DFT results

We ran RPBE on CrB-type BMo and found that its volume is 10.5 Å³/atom. Experiment gives BMo (I41/amd) a volume of 10.23 Å³/atom (diffraction).
When rutile O2Sn (space group #136) is calculated with GGA-PBE, the volume is 12.6 Å³/atom. Experiment gives it a volume of 11.97 Å³/atom (diffraction).